First-principles data

* tetragonal La$_{2}$Rh$_{4}$ZnGa$_{3}$ in #115, neutral Ga vacancy (4-fold site), periodic cell with 30 atoms: rev-vdW-DF2 (remark: doubtful: the cell's symmetry or starting geometry may have kept it from a lower structure) density of states within about 0.4 eV of the Fermi level 0.494 states/eV per atom
* monoclinic HfIn$_{7}$Bi$_{8}$ in #5, widely separated impurity pair: HSE12 density of states within about 0.4 eV of the Fermi level 0.382 states/eV per atom
* monoclinic Mn$_{5}$Fe$_{2}$ in #15: DFT (r2SCAN) density of states within about 0.4 eV of the Fermi level 1.176 states/eV per atom
* L12 Fe$_{3}$Pt in #221, substitutional Au impurity at the Fe site, 1 out of 24: hybrid DFT (HSE06) (remark: doubtful: the cells may differ in a second way, such as a distortion that only some of them made, so their differences needn't come from the stated change) density of states within about 0.4 eV of the Fermi level 0.351 states/eV per atom, spin polarisation near the Fermi level -48.13 %, net spin moment of the cell 75.01 μB, largest spin moment on one atom 3.423 μB
* cubic niobium-tin, substitutional Au impurity at the Nb site, 1 out of 24: hybrid DFT (HSE06) density of states within about 0.4 eV of the Fermi level 0.684 states/eV per atom
* trigonal TaMoS$_{2}$Se$_{2}$ in #156: DFT (LDA) density of states within about 0.4 eV of the Fermi level 0.359 states/eV per atom
* AgCuGa in P-6m2, neutral B interstitial, 36-atom cell: DFT-PBEsol density of states within about 0.4 eV of the Fermi level 0.280 states/eV per atom
* BaPd4SnP2 in P4/mmm, neutral Pd-on-Sn antisite, 32-atom cell: r2SCAN+SOC density of states within about 0.4 eV of the Fermi level 0.560 states/eV per atom
* rhombohedral Hf$_{2}$Ta$_{3}$V$_{2}$C$_{7}$ in #160: r2SCAN+rVV10 density of states within about 0.4 eV of the Fermi level 0.338 states/eV per atom
* orthorhombic MnFePd$_{2}$Ni$_{4}$ in #25, substitutional Ag impurity at the Pd site (next to 2 Fe, 2 Mn, 6 Ni and 2 Pd), 1 out of 8: GAM density of states within about 0.4 eV of the Fermi level 0.739 states/eV per atom, spin polarisation near the Fermi level -56.43 %, net spin moment of the cell 39.86 μB, largest spin moment on one atom 3.703 μB
* TiCoSi in P4/nmm, neutral Co vacancy, 24-atom cell: DFT-PBEsol density of states within about 0.4 eV of the Fermi level 0.777 states/eV per atom
* trigonal V$_{2}$PdAuS$_{4}$ in #164, substitutional Ta impurity at the vanadium site, 1 out of 8: DFT (LDA) density of states within about 0.4 eV of the Fermi level 0.394 states/eV per atom
* hexagonal SrCu$_{3}$Ge$_{2}$ in #194, substitutional Ni impurity at the Cu site (7-fold site), 1 out of 18: r2SCAN+rVV10 density of states within about 0.4 eV of the Fermi level 0.384 states/eV per atom
* Y7Au2Te2 in Imm2, Ag substituting for Au, 1 in 6: hybrid DFT (HSE06) density of states within about 0.4 eV of the Fermi level 0.686 states/eV per atom
* trigonal Sn$_{3}$Ge$_{2}$Se$_{10}$ in #164, neutral Se vacancy (site 1 of 5), periodic cell with 45 atoms: DFT (LDA) density of states within about 0.4 eV of the Fermi level 0.406 states/eV per atom
* rhombohedral Ge$_{3}$Si in #148: GFN1-xTB (tight binding) density of states within about 0.4 eV of the Fermi level 0.222 states/eV per atom
* tetragonal Mg$_{2}$RuPt$_{9}$ in #123, substitutional Pd impurity at the Ru site, 1 out of 4: mBEEF density of states within about 0.4 eV of the Fermi level 0.890 states/eV per atom
* hexagonal Ti$_{4}$C$_{2}$SbP in #187, substitutional Pb impurity at the Sb site, 1 out of 4: DFT-PBEsol density of states within about 0.4 eV of the Fermi level 0.457 states/eV per atom
* monoclinic Sn$_{6}$Ge$_{9}$Si in #8, neutral Sn interstitial, periodic cell with 32 atoms: DFT (LDA) density of states within about 0.4 eV of the Fermi level 0.161 states/eV per atom
* hexagonal Ba$_{5}$Ga$_{2}$Al$_{3}$Sn in #187, neutral Sn vacancy, periodic cell with 44 atoms: v2-sregTM (remark: doubtful) density of states within about 0.4 eV of the Fermi level 0.416 states/eV per atom
* rhombohedral HfTi$_{3}$Cr$_{3}$N$_{7}$ in #160, substitutional Pb impurity at the Ti site (site 1 of 3), Pb doping level: 11.1%: DFT-PBEsol density of states within about 0.4 eV of the Fermi level 0.463 states/eV per atom, spin polarisation near the Fermi level 13.57 %, net spin moment of the cell 19.18 μB, largest spin moment on one atom 2.065 μB
* tetragonal Pd$_{6}$AuZn in #123, neutral Pd-on-Au antisite defect, periodic cell with 32 atoms: DFT (LDA) density of states within about 0.4 eV of the Fermi level 1.025 states/eV per atom
* monoclinic TiMoGe$_{4}$ in #12, substitutional Zr impurity at the Ti site, 1 out of 6: DFT-PBEsol density of states within about 0.4 eV of the Fermi level 0.378 states/eV per atom
* trigonal Ta$_{4}$Nb$_{2}$C$_{3}$ in #156, neutral B interstitial defect, periodic cell with 36 atoms: HISS density of states within about 0.4 eV of the Fermi level 0.208 states/eV per atom
* θ-Al$_{2}$Cu in #140, substitutional Na impurity at the Al site, Na doping level: 3.12%: hybrid DFT (HSE06) (remark: doubtful) density of states within about 0.4 eV of the Fermi level 0.302 states/eV per atom
* orthorhombic Sc$_{2}$Zn$_{3}$In$_{3}$ in #47: DFT (r2SCAN) density of states within about 0.4 eV of the Fermi level 0.439 states/eV per atom
* B1 chromium nitride: WC (remark: not the ground state) density of states within about 0.4 eV of the Fermi level 1.031 states/eV per atom, spin polarisation near the Fermi level 47.12 %, largest spin moment on one atom 1.719 μB; vs observed: ordered moment = 2.4 μB (for Cr, in the orthorhombic phase below the Néel point, by neutron diffraction)
* monoclinic CrPt$_{4}$Cu$_{3}$ in #12: hybrid DFT (HSE06) density of states within about 0.4 eV of the Fermi level 0.349 states/eV per atom, largest spin moment on one atom 3.264 μB
* tetragonal Mg$_{2}$NiIn$_{8}$ in #123, neutral Mg vacancy, periodic cell with 33 atoms: DFT (r2SCAN) density of states within about 0.4 eV of the Fermi level 0.392 states/eV per atom
* FeCu2Al4 in I4/mmm, Ga substituting for Al, 1 in 20: EV93 density of states within about 0.4 eV of the Fermi level 0.486 states/eV per atom
* monoclinic Hf$_{4}$NbC$_{5}$ in #12, neutral C vacancy (site 1 of 3), periodic cell with 30 atoms: r2SCAN+SOC density of states within about 0.4 eV of the Fermi level 0.214 states/eV per atom
* orthorhombic YPdGa$_{2}$ in #63, substitutional Cd impurity at the Ga site, 1 out of 16: DFT-PBEsol density of states within about 0.4 eV of the Fermi level 0.454 states/eV per atom